Relaxed structures from a DFT study of Co on Ti's site in TiO2 (P42/mnm)

They can include metastable forms and reference structures, such as a clean host or a free molecule. Learned potentials proposed many of the starting structures, and made any amorphous part.

A periodic cell (CoO128Ti63, charge -1), relaxed in r2SCAN with forces of up to 0.15 eV/Å left:
192
Lattice="-9.1927 -9.1927 0 9.1927 -9.1927 0 0 -9.1927 11.8124" pbc="T T T"
O -1.399 -15.181 0
Ti 0 -13.788 0
O -3.195 -12.389 0
O 1.398 -12.391 0
O -5.987 -10.594 0
O -1.396 -10.591 0
O 3.198 -10.591 0
Ti -4.596 -9.194 0
Ti 0 -9.194 0
Ti 4.596 -9.194 0
O -7.826 -7.828 0
O -3.197 -7.797 0
O 1.398 -7.797 0
O 5.988 -7.793 0
O -6.01 -6.012 0
O -1.397 -5.997 0
O 3.196 -5.999 0
Ti -4.596 -4.598 0
Ti 0 -4.601 -0.001
Ti 4.598 -4.598 0
O -3.181 -3.183 -0.001
O 1.4 -3.207 0
O -1.366 -1.368 0
Co 0 -0.001 0
O -0.896 -17.49 1.444
O -8.295 -10.09 1.443
Ti -2.267 -16.12 1.464
Ti 2.266 -16.121 1.46
O -3.693 -14.693 1.475
O 0.896 -14.691 1.475
O -5.498 -12.888 1.475
O -0.899 -12.888 1.477
O 3.697 -12.89 1.471
Ti -6.923 -11.465 1.466
Ti -2.299 -11.493 1.478
Ti 2.296 -11.49 1.479
Ti 6.929 -11.461 1.458
O -3.694 -10.094 1.477
O 0.9 -10.094 1.479
O 5.497 -10.09 1.475
O -5.496 -8.299 1.475
O -0.899 -8.294 1.479
O 3.695 -8.294 1.477
Ti -2.296 -6.899 1.477
Ti 2.3 -6.895 1.478
O -3.696 -5.498 1.471
O 0.9 -5.5 1.477
O -0.895 -3.698 1.475
Ti 0.002 -18.389 2.869
O -3.193 -16.994 2.947
O -1.392 -15.193 2.947
O 3.196 -15.191 2.943
Ti -4.594 -13.791 2.933
O -7.799 -12.387 2.948
O 5.998 -12.389 2.943
O -5.999 -10.588 2.948
O 1.395 -16.992 2.953
Ti 0 -13.794 2.951
Ti 4.597 -13.79 2.954
O -3.195 -12.389 2.954
O 1.398 -12.392 2.954
O -1.396 -10.591 2.956
O 3.199 -10.592 2.953
O 7.8 -10.588 2.953
Ti -4.598 -9.195 2.951
Ti 0.001 -9.194 2.968
Ti 4.6 -9.194 2.951
O -3.198 -7.796 2.953
O 1.397 -7.797 2.955
O -1.397 -5.996 2.953
O 3.197 -5.999 2.955
Ti 0.001 -4.596 2.951
O 0.901 -19.287 4.408
O -0.9 -17.486 4.408
O 3.699 -17.486 4.428
Ti -2.29 -16.095 4.422
Ti 2.307 -16.081 4.414
O -3.694 -14.692 4.427
O 0.901 -14.689 4.428
O 5.497 -14.69 4.429
O -5.497 -12.889 4.427
O -0.899 -12.891 4.429
O 3.697 -12.89 4.429
O 8.293 -12.892 4.428
Ti -6.899 -11.487 4.424
Ti -2.295 -11.489 4.435
Ti 2.295 -11.489 4.433
Ti 6.887 -11.501 4.413
O -3.696 -10.094 4.429
O 0.898 -10.091 4.441
O 5.495 -10.095 4.428
O -0.897 -8.296 4.44
O 3.697 -8.294 4.429
Ti -2.294 -6.899 4.432
Ti 2.296 -6.899 4.436
O 0.9 -5.497 4.429
O -1.399 -19.786 5.898
Ti 0 -18.387 5.86
O -3.197 -16.99 5.903
O 1.4 -16.987 5.898
O -5.995 -15.189 5.908
O -1.396 -15.19 5.903
O 3.198 -15.19 5.904
Ti -4.595 -13.79 5.893
Ti 0.001 -13.79 5.906
Ti 4.597 -13.79 5.919
O -7.796 -12.392 5.903
O -3.197 -12.391 5.908
O 1.397 -12.391 5.909
O 5.996 -12.392 5.904
O -5.994 -10.591 5.904
O -1.399 -10.594 5.913
O 3.198 -10.591 5.909
Ti -4.596 -9.194 5.906
Ti 4.597 -9.194 5.906
O -3.197 -7.797 5.908
O 1.4 -7.794 5.914
O -1.396 -5.997 5.909
Ti 0.001 -4.598 5.906
Ti 0 -9.193 5.954
O -0.899 -22.083 7.382
Ti -2.295 -20.681 7.376
Ti 2.296 -20.682 7.38
O -3.696 -19.286 7.382
O 0.899 -19.285 7.372
O -5.494 -17.486 7.384
O -0.897 -17.489 7.372
O 3.698 -17.487 7.382
Ti -6.886 -16.081 7.397
Ti -2.294 -16.092 7.379
Ti 2.296 -16.092 7.376
Ti 6.902 -16.096 7.388
O -8.291 -14.688 7.384
O -3.696 -14.69 7.382
O 0.9 -14.69 7.382
O 5.498 -14.692 7.385
O -5.496 -12.891 7.382
O -0.9 -12.892 7.384
O 3.696 -12.889 7.385
Ti -2.305 -11.499 7.397
Ti 2.292 -11.486 7.39
O -3.697 -10.094 7.384
O 0.901 -10.094 7.404
O -0.9 -8.294 7.404
Ti 0.001 -18.387 8.844
Ti 0.001 -22.984 8.861
O -3.195 -21.582 8.857
O 1.398 -21.584 8.859
O -1.396 -19.784 8.857
O 3.199 -19.784 8.859
Ti -4.6 -18.387 8.861
Ti 4.6 -18.386 8.861
O -7.799 -16.992 8.858
O -3.198 -16.989 8.859
O 1.397 -16.99 8.856
O 6 -16.993 8.864
O -5.997 -15.191 8.869
O -1.397 -15.189 8.858
O 3.196 -15.191 8.857
O 7.8 -15.193 8.864
Ti -4.596 -13.79 8.857
Ti 0.001 -13.788 8.861
Ti 4.597 -13.79 8.878
O -3.195 -12.389 8.868
O 1.393 -12.387 8.864
O -1.394 -10.588 8.859
O 3.194 -10.587 8.865
Ti 0.003 -9.194 8.945
O 0.896 -23.882 10.337
O -0.899 -22.081 10.335
O 3.697 -22.083 10.341
Ti -2.299 -20.685 10.334
Ti 2.297 -20.682 10.335
O -3.694 -19.286 10.335
O 0.9 -19.287 10.333
O 5.497 -19.282 10.337
O -5.496 -17.491 10.337
O -0.899 -17.487 10.333
O 3.695 -17.487 10.335
Ti -2.295 -16.091 10.333
Ti 2.3 -16.088 10.334
Ti 6.925 -16.116 10.345
O -3.696 -14.69 10.341
O 0.9 -14.692 10.335
O 5.499 -14.693 10.337
O -0.895 -12.89 10.337
O 3.694 -12.887 10.337
Ti 2.27 -11.465 10.348
O 8.296 -17.49 10.369
Ti -6.927 -16.118 10.353
Ti -2.266 -11.461 10.35
O 0.897 -10.091 10.369

A periodic cell (CoO128Ti63, charge +1, atomic moments summing to 1.8 μB), relaxed in r2SCAN with forces of up to 0.12 eV/Å left:
192
Lattice="-9.1927 -9.1927 0 9.1927 -9.1927 0 0 -9.1927 11.8124" pbc="T T T"
O -1.393 -15.186 -0.001
Ti 0.01 -13.783 0
O -3.199 -12.393 -0.001
O 1.398 -12.389 -0.001
O -5.993 -10.589 0
O -1.397 -10.592 0
O 3.196 -10.59 -0.001
Ti -4.589 -9.187 0
Ti 0.001 -9.193 -0.001
Ti 4.591 -9.2 -0.001
O -7.838 -7.839 0
O -3.195 -7.797 -0.001
O 1.399 -7.795 -0.001
O -6.013 -6.015 -0.001
O -1.397 -5.998 0
O 3.2 -5.994 0
Ti -4.596 -4.597 0
Ti -0.008 -4.604 -0.001
Ti 4.597 -4.597 -0.001
O -3.179 -3.179 -0.001
O 1.395 -3.201 0
O -1.353 -1.355 -0.001
Co 0 0 0
O -0.866 -17.519 1.385
O -8.326 -10.059 1.384
Ti -2.303 -16.083 1.463
Ti 2.283 -16.105 1.473
O -3.694 -14.691 1.475
O 0.904 -14.686 1.474
O -5.498 -12.887 1.475
O -0.9 -12.891 1.477
O 3.699 -12.891 1.472
Ti -6.892 -11.495 1.462
Ti -2.297 -11.493 1.475
Ti 2.297 -11.49 1.477
Ti 6.908 -11.476 1.473
O -3.697 -10.095 1.478
O 0.901 -10.093 1.477
O 5.493 -10.096 1.474
O -5.493 -8.292 1.475
O -0.899 -8.294 1.477
O 3.698 -8.292 1.477
Ti -2.296 -6.898 1.478
Ti 2.299 -6.895 1.474
O -3.697 -5.495 1.472
O 0.901 -5.496 1.477
O -0.903 -3.701 1.474
O -3.174 -17.004 2.938
O 1.387 -16.998 2.942
O -1.381 -15.211 2.939
O 3.192 -15.195 2.945
Ti 0.005 -13.79 2.95
Ti 4.596 -13.79 2.949
O -7.811 -12.368 2.938
O 6.002 -12.384 2.946
O -6.017 -10.575 2.938
O 7.805 -10.582 2.942
Ti -0.002 -18.39 2.964
Ti -4.597 -13.788 2.954
O -3.199 -12.392 2.953
O 1.399 -12.391 2.954
O -1.397 -10.592 2.953
O 3.199 -10.593 2.954
Ti -4.596 -9.19 2.95
Ti 0.001 -9.194 2.951
Ti 4.596 -9.197 2.95
O -3.198 -7.793 2.954
O 1.398 -7.795 2.953
O -1.399 -5.996 2.954
O 3.199 -5.994 2.953
Ti -0.005 -4.597 2.95
O 0.896 -19.282 4.42
O -0.895 -17.491 4.42
O 3.696 -17.484 4.429
Ti -2.296 -16.089 4.426
Ti 2.304 -16.083 4.433
O -3.692 -14.693 4.424
O 0.903 -14.69 4.429
O 5.495 -14.688 4.429
O -5.499 -12.887 4.425
O -0.903 -12.896 4.426
O 3.699 -12.891 4.428
O 8.29 -12.889 4.43
Ti -6.895 -11.491 4.424
Ti -2.295 -11.49 4.426
Ti 2.299 -11.492 4.432
Ti 6.889 -11.498 4.436
O -3.701 -10.097 4.427
O 0.902 -10.095 4.43
O 5.497 -10.097 4.429
O -0.901 -8.292 4.43
O 3.702 -8.29 4.426
Ti -2.298 -6.894 4.433
Ti 2.296 -6.897 4.426
O 0.904 -5.492 4.426
O -1.396 -19.783 5.905
Ti 0.001 -18.386 5.921
O -3.194 -16.991 5.902
O 1.398 -16.989 5.905
O -5.992 -15.187 5.907
O -1.395 -15.192 5.902
O 3.199 -15.187 5.904
Ti -4.594 -13.789 5.908
Ti 0.001 -13.79 5.906
Ti 4.596 -13.791 5.903
O -7.796 -12.388 5.901
O -3.198 -12.392 5.907
O 1.396 -12.388 5.909
O 5.993 -12.392 5.904
O -5.997 -10.59 5.901
O -1.397 -10.591 5.906
O 3.196 -10.589 5.91
Ti -4.596 -9.193 5.906
Ti -0.001 -9.193 5.892
Ti 4.597 -9.193 5.905
O -3.194 -7.797 5.91
O 1.397 -7.796 5.906
O -1.395 -5.999 5.91
Ti 0.001 -4.597 5.906
O -0.902 -22.088 7.385
Ti -2.295 -20.682 7.385
Ti 2.3 -20.685 7.378
O -3.701 -19.29 7.385
O 0.903 -19.288 7.381
O -5.496 -17.483 7.382
O -0.901 -17.485 7.381
O 3.703 -17.483 7.385
Ti -6.888 -16.082 7.373
Ti -2.298 -16.088 7.379
Ti 2.297 -16.09 7.385
Ti 6.898 -16.09 7.387
O -8.288 -14.69 7.382
O -3.697 -14.688 7.383
O 0.904 -14.684 7.385
O 5.5 -14.693 7.386
O -5.494 -12.892 7.382
O -0.902 -12.889 7.382
O 3.694 -12.887 7.387
Ti -2.302 -11.496 7.378
Ti 2.299 -11.492 7.385
O -3.695 -10.096 7.382
O 0.897 -10.089 7.391
O -0.895 -8.298 7.391
Ti 0.008 -9.193 8.848
Ti 0.006 -22.982 8.861
O -3.198 -21.586 8.858
O 1.401 -21.584 8.857
O -1.397 -19.785 8.858
O 3.199 -19.786 8.857
Ti -4.595 -18.383 8.861
Ti 0.001 -18.386 8.86
Ti 4.598 -18.39 8.861
O -7.804 -16.997 8.869
O -3.197 -16.986 8.858
O 1.398 -16.988 8.858
O 6.019 -17.005 8.873
O -6.001 -15.195 8.866
O -1.398 -15.188 8.857
O 3.201 -15.188 8.858
O 7.813 -15.212 8.873
Ti -4.595 -13.789 8.862
Ti -0.004 -13.79 8.861
Ti 4.6 -13.792 8.857
O -3.191 -12.384 8.866
O 1.382 -12.368 8.872
O -1.386 -10.581 8.869
O 3.176 -10.576 8.873
O 0.904 -23.879 10.337
O -0.899 -22.083 10.334
O 3.698 -22.084 10.339
Ti -2.297 -20.685 10.337
Ti 2.298 -20.682 10.334
O -3.696 -19.287 10.334
O 0.9 -19.286 10.334
O 5.494 -19.288 10.337
O -5.491 -17.484 10.337
O -0.899 -17.487 10.334
O 3.698 -17.485 10.333
Ti -6.905 -16.103 10.338
Ti -2.296 -16.09 10.335
Ti 2.299 -16.087 10.336
Ti 6.894 -16.084 10.349
O -3.697 -14.688 10.339
O 0.902 -14.689 10.334
O 5.5 -14.692 10.336
O -0.902 -12.893 10.337
O 3.696 -12.889 10.336
Ti -2.281 -11.475 10.338
Ti 2.305 -11.499 10.348
O 8.327 -17.52 10.428
O 0.868 -10.06 10.426
O 5.994 -16.99 11.811

A periodic cell (CoO128Ti63, charge -3, atomic moments summing to 2 μB), relaxed in r2SCAN:
192
Lattice="-9.1927 -9.1927 0 9.1927 -9.1927 0 0 -9.1927 11.8124" pbc="T T T"
O -1.4 -15.183 0
O 3.205 -15.177 0
Ti -0.003 -13.791 0.002
O -3.194 -12.388 -0.001
O 1.399 -12.393 0
O -5.991 -10.591 0
O -1.399 -10.588 -0.001
O 3.197 -10.589 0
Ti -4.6 -9.195 0.001
Ti 0 -9.193 0
O -7.771 -7.771 -0.001
O -3.197 -7.796 -0.001
O 1.398 -7.798 0
O 5.991 -7.795 0
O -1.4 -5.992 0
O 3.193 -5.998 0.001
Ti -4.597 -4.597 0
Ti 4.596 -4.597 0
O -3.205 -3.209 0
O 1.399 -3.203 0
O -1.422 -1.422 0.001
Co 0 0 0
Ti -2.269 -16.118 1.471
Ti 2.277 -16.109 1.453
O -3.703 -14.685 1.479
O 0.893 -14.689 1.48
O -5.489 -12.894 1.48
O -0.898 -12.884 1.474
O 3.696 -12.886 1.477
Ti -6.923 -11.465 1.476
Ti -2.3 -11.492 1.479
Ti 2.296 -11.491 1.478
Ti 6.914 -11.474 1.451
O -3.694 -10.094 1.474
O 0.897 -10.094 1.478
O 5.493 -10.089 1.48
O -5.494 -8.297 1.479
O -0.898 -8.292 1.478
O 3.693 -8.293 1.475
Ti -2.299 -6.896 1.478
Ti 2.299 -6.894 1.479
O -3.697 -5.499 1.477
O 0.898 -5.502 1.474
O -0.895 -3.698 1.48
O -0.942 -17.442 1.558
O -8.251 -10.136 1.556
Ti 0.001 -18.389 2.874
Ti -4.594 -13.791 2.932
O -3.222 -16.975 2.968
O 1.402 -16.985 2.956
O -1.414 -15.163 2.968
O 3.2 -15.181 2.956
Ti -0.008 -13.794 2.955
Ti 4.594 -13.79 2.958
O -7.78 -12.415 2.967
O -3.194 -12.389 2.957
O 1.398 -12.391 2.952
O 5.991 -12.397 2.957
O -5.973 -10.604 2.968
O -1.399 -10.588 2.953
O 3.196 -10.589 2.952
O 7.79 -10.594 2.957
Ti -4.599 -9.201 2.955
Ti -0.002 -9.193 2.974
Ti 4.6 -9.187 2.953
O -3.196 -7.797 2.952
O 1.398 -7.797 2.954
O -1.398 -5.994 2.951
O 3.194 -5.998 2.958
Ti 0.006 -4.594 2.953
O 0.904 -19.293 4.438
O -0.906 -17.478 4.438
O 3.697 -17.487 4.428
Ti -2.292 -16.094 4.426
Ti 2.305 -16.082 4.413
O -3.7 -14.689 4.436
O 0.897 -14.69 4.429
O 5.496 -14.691 4.43
O -5.494 -12.89 4.436
O -0.895 -12.881 4.433
O 3.695 -12.886 4.431
O 8.295 -12.889 4.429
Ti -6.898 -11.487 4.429
Ti -2.295 -11.488 4.441
Ti 2.295 -11.489 4.431
Ti 6.888 -11.498 4.412
O -3.691 -10.091 4.434
O 0.9 -10.095 4.432
O 5.494 -10.092 4.429
O -0.899 -8.29 4.432
O 3.69 -8.296 4.434
Ti -2.296 -6.896 4.43
Ti 2.294 -6.899 4.441
O 0.895 -5.505 4.433
O -1.401 -19.784 5.901
Ti 0 -18.385 5.86
O -3.203 -16.987 5.91
O 1.4 -16.987 5.901
O -5.996 -15.187 5.907
O -1.402 -15.182 5.91
O 3.196 -15.186 5.905
O 7.791 -15.181 5.902
Ti -4.596 -13.789 5.892
Ti 0 -13.789 5.906
Ti 4.595 -13.789 5.921
O -7.792 -12.398 5.91
O -3.197 -12.392 5.907
O 1.402 -12.397 5.903
O 5.996 -12.391 5.905
O -5.992 -10.593 5.911
O -1.4 -10.591 5.911
O 3.203 -10.592 5.903
Ti -4.597 -9.193 5.906
Ti 4.596 -9.193 5.906
O -3.202 -7.793 5.901
O 1.401 -7.795 5.911
Ti -0.001 -4.597 5.906
Ti -0.001 -9.193 5.952
O -0.896 -22.074 7.379
Ti -2.295 -20.679 7.372
Ti 2.296 -20.682 7.383
O -3.691 -19.282 7.379
O 0.898 -19.288 7.38
O -5.495 -17.486 7.384
O -0.901 -17.484 7.38
O 3.69 -17.487 7.379
Ti -6.888 -16.081 7.4
Ti -2.296 -16.09 7.381
Ti 2.294 -16.091 7.372
Ti 6.897 -16.092 7.383
O -8.296 -14.69 7.384
O -3.696 -14.692 7.382
O 0.894 -14.697 7.379
O 5.493 -14.688 7.376
O -5.496 -12.887 7.382
O -0.898 -12.889 7.384
O 3.699 -12.889 7.377
Ti -2.306 -11.496 7.399
Ti 2.292 -11.485 7.386
O -3.698 -10.092 7.384
O 0.905 -10.1 7.374
O -0.905 -8.285 7.374
Ti 0.001 -18.386 8.838
O 5.973 -16.974 8.844
O 7.779 -15.163 8.845
O 1.413 -12.415 8.844
O 3.221 -10.603 8.845
Ti -0.007 -22.984 8.859
O -3.195 -21.58 8.854
O 1.397 -21.584 8.861
O -1.399 -19.781 8.858
O 3.196 -19.781 8.86
Ti -4.601 -18.392 8.86
Ti 4.598 -18.378 8.857
O -7.791 -16.984 8.856
O -3.197 -16.989 8.861
O 1.398 -16.99 8.859
O -5.992 -15.182 8.855
O -1.399 -15.187 8.86
O 3.193 -15.19 8.855
Ti -4.595 -13.789 8.854
Ti 0.007 -13.784 8.857
Ti 4.594 -13.787 8.88
O -3.201 -12.397 8.856
O -1.403 -10.593 8.856
Ti -0.001 -9.189 8.938
O 0.894 -23.881 10.332
O -0.898 -22.076 10.338
O 3.696 -22.079 10.335
Ti -2.299 -20.685 10.333
Ti 2.298 -20.683 10.335
O -3.694 -19.286 10.337
O 0.897 -19.287 10.334
O 5.493 -19.281 10.333
O -5.494 -17.489 10.332
O -0.898 -17.485 10.334
O 3.693 -17.485 10.338
O 8.251 -17.442 10.256
Ti -2.297 -16.088 10.334
Ti 2.299 -16.086 10.333
Ti 6.922 -16.113 10.336
O -3.696 -14.692 10.335
O 0.897 -14.695 10.338
O 5.489 -14.684 10.332
O -0.894 -12.889 10.333
O 3.702 -12.893 10.333
Ti 2.268 -11.461 10.341
O 0.941 -10.136 10.254
Ti -6.915 -16.104 10.361
Ti -2.278 -11.469 10.359
Ti 4.599 -18.383 11.811
Ti 0.002 -13.788 11.81

A periodic cell (CoO128Ti63, charge -2, atomic moments summing to 3 μB), relaxed in r2SCAN:
192
Lattice="-9.1927 -9.1927 0 9.1927 -9.1927 0 0 -9.1927 11.8124" pbc="T T T"
O -1.399 -15.183 0
Ti -0.004 -13.791 0
O -3.194 -12.387 -0.001
O 1.398 -12.393 0
O -5.99 -10.592 -0.001
O -1.397 -10.59 0
O 3.199 -10.591 0
Ti -4.602 -9.195 -0.001
Ti 0 -9.193 0
Ti 4.601 -9.191 0
O -7.772 -7.771 -0.001
O -3.199 -7.796 0
O 1.397 -7.796 0
O 5.99 -7.795 0
O -5.987 -5.987 0
O -1.398 -5.994 0
O 3.194 -6 0
Ti -4.596 -4.597 0
Ti 0.003 -4.595 0
Ti 4.596 -4.597 0
O -3.206 -3.207 -0.001
O 1.398 -3.204 0
O -1.421 -1.422 0
Co 0 0 0
Ti -2.267 -16.12 1.473
Ti 2.276 -16.108 1.453
O -3.701 -14.684 1.48
O 0.894 -14.688 1.48
O -5.491 -12.895 1.48
O -0.899 -12.885 1.474
O 3.694 -12.888 1.477
Ti -6.924 -11.463 1.475
Ti -2.3 -11.491 1.479
Ti 2.298 -11.491 1.478
Ti 6.916 -11.473 1.45
O -3.693 -10.092 1.474
O 0.899 -10.093 1.477
O 5.494 -10.088 1.48
O -5.495 -8.299 1.479
O -0.9 -8.293 1.478
O 3.693 -8.295 1.474
Ti -2.299 -6.896 1.477
Ti 2.3 -6.895 1.48
O -3.695 -5.499 1.477
O 0.899 -5.501 1.474
O -0.895 -3.699 1.479
O -0.942 -17.444 1.556
O -8.25 -10.135 1.556
Ti 0 -18.389 2.875
Ti -4.595 -13.791 2.93
O -3.222 -16.975 2.967
O 1.402 -16.984 2.957
O -1.411 -15.164 2.967
O 3.201 -15.184 2.957
Ti -0.008 -13.794 2.954
Ti 4.596 -13.789 2.96
O -7.782 -12.415 2.967
O -3.194 -12.387 2.957
O 1.396 -12.391 2.952
O 5.991 -12.395 2.957
O -5.971 -10.604 2.968
O -1.398 -10.591 2.953
O 3.198 -10.59 2.952
O 7.791 -10.595 2.957
Ti -4.601 -9.201 2.954
Ti 0 -9.193 2.973
Ti 4.601 -9.187 2.954
O -3.198 -7.797 2.951
O 1.397 -7.795 2.953
O -1.397 -5.996 2.951
O 3.194 -6 2.957
Ti 0.007 -4.594 2.954
O 0.906 -19.291 4.439
O -0.905 -17.48 4.439
O 3.697 -17.489 4.429
Ti -2.293 -16.093 4.427
Ti 2.304 -16.081 4.412
O -3.698 -14.688 4.436
O 0.897 -14.689 4.428
O 5.498 -14.691 4.43
O -5.495 -12.89 4.436
O -0.896 -12.883 4.433
O 3.694 -12.888 4.43
O 8.295 -12.891 4.428
Ti -6.898 -11.487 4.428
Ti -2.295 -11.487 4.441
Ti 2.296 -11.489 4.43
Ti 6.887 -11.499 4.411
O -3.69 -10.089 4.433
O 0.901 -10.094 4.431
O 5.495 -10.091 4.429
O -0.901 -8.291 4.43
O 3.69 -8.298 4.433
Ti -2.296 -6.897 4.429
Ti 2.295 -6.899 4.441
O 0.896 -5.504 4.433
O -1.4 -19.786 5.902
Ti -0.001 -18.386 5.862
O -3.204 -16.986 5.91
O 1.4 -16.986 5.902
O 5.989 -16.986 5.902
O -5.996 -15.188 5.907
O -1.4 -15.182 5.91
O 3.197 -15.189 5.905
O 7.792 -15.182 5.902
Ti -4.596 -13.789 5.89
Ti 0 -13.79 5.906
Ti 4.596 -13.79 5.922
O -7.793 -12.397 5.91
O -3.197 -12.39 5.906
O 1.4 -12.397 5.902
O 5.996 -12.391 5.905
O -5.989 -10.593 5.91
O -1.4 -10.593 5.91
O 3.204 -10.593 5.902
Ti -4.596 -9.193 5.906
Ti 4.596 -9.193 5.906
O 1.4 -7.793 5.91
Ti 0 -4.597 5.906
Ti 0 -9.193 5.95
O -0.896 -22.075 7.379
Ti -2.295 -20.679 7.37
Ti 2.296 -20.682 7.383
O -3.69 -19.281 7.379
O 0.901 -19.288 7.382
O -5.495 -17.488 7.383
O -0.901 -17.485 7.381
O 3.69 -17.49 7.379
Ti -6.888 -16.081 7.401
Ti -2.296 -16.09 7.382
Ti 2.294 -16.092 7.371
Ti 6.898 -16.092 7.384
O -8.295 -14.688 7.383
O -3.695 -14.691 7.381
O 0.896 -14.696 7.379
O 5.495 -14.688 7.376
O -5.498 -12.888 7.381
O -0.898 -12.89 7.383
O 3.697 -12.891 7.376
Ti -2.304 -11.497 7.4
Ti 2.293 -11.486 7.385
O -3.697 -10.09 7.383
O 0.905 -10.099 7.373
O -0.906 -8.287 7.373
Ti 0 -18.386 8.839
O 5.971 -16.975 8.844
O 7.782 -15.164 8.845
O 1.411 -12.415 8.845
O 3.221 -10.604 8.845
Ti -0.007 -22.985 8.858
O -3.194 -21.579 8.855
O 1.396 -21.584 8.86
O -1.398 -19.784 8.859
O 3.198 -19.782 8.86
Ti -4.602 -18.393 8.858
Ti 4.601 -18.378 8.858
O -7.792 -16.984 8.855
O -3.198 -16.989 8.86
O 1.397 -16.988 8.859
O -5.991 -15.184 8.855
O -1.396 -15.188 8.86
O 3.193 -15.192 8.855
Ti -4.596 -13.79 8.852
Ti 0.008 -13.785 8.858
Ti 4.595 -13.789 8.882
O -3.202 -12.395 8.855
O -1.402 -10.595 8.855
Ti 0 -9.191 8.938
O 0.894 -23.88 10.332
O -0.899 -22.078 10.338
O 3.694 -22.08 10.335
Ti -2.301 -20.684 10.332
Ti 2.299 -20.683 10.335
O -3.693 -19.284 10.338
O 0.899 -19.286 10.334
O 5.494 -19.28 10.332
O -5.495 -17.491 10.332
O -0.9 -17.486 10.335
O 3.693 -17.487 10.338
O 8.25 -17.444 10.256
Ti -2.298 -16.088 10.334
Ti 2.3 -16.088 10.332
Ti 6.925 -16.116 10.337
O -3.695 -14.691 10.335
O 0.899 -14.694 10.338
O 5.49 -14.684 10.332
O -0.894 -12.891 10.332
O 3.701 -12.895 10.332
Ti 2.268 -11.461 10.339
O 0.941 -10.135 10.256
Ti -6.916 -16.105 10.361
Ti -2.277 -11.472 10.359
